First-principles data

At the GGA-PBEsol level, a 2D sheet of NiClI (biaxial in-plane strain ε = -0.5%) (remark: doubtful) shows a work function of 5.8 eV.
According to GGA-PBE, Mg2SrSn2S5 (I4/mmm) has a computed band gap E_g of 0.2 eV.
At the HSE06@PBE level, tetragonal gamma-lithium aluminum oxide shows a computed smallest valence-to-conduction band gap at the same k-point of 6.442 eV.
According to HSE06@PBE, AgInClBr (Amm2) (-1.5% uniaxial strain along [100]) has a computed smallest valence-to-conduction band gap at the same k-point of 2.672 eV.
At the GGA-PBEsol level, PbB2GeO6 (R-3) (-3% (0001) biaxial strain) shows a strain along the (0001) plane normal of 4.130 %.
At the WC level, wurtzite cadmium telluride (at 1.5 GPa) shows a volume per atom of 33 Å³/atom. In experiments on CdTe (F-43m) at ambient pressure, the volume is 34.01 Å³/atom (diffraction).
At the GGA-PBEsol level, brannerite-type zinc metavanadate shows a Zn-site bond length averaged over the 2 nearest neighbours of 1.960 angstrom.
At the GGA-PBE level, Mn4Fe2B (Fd-3m) shows a unit cell dimension a of 10.64 angstrom.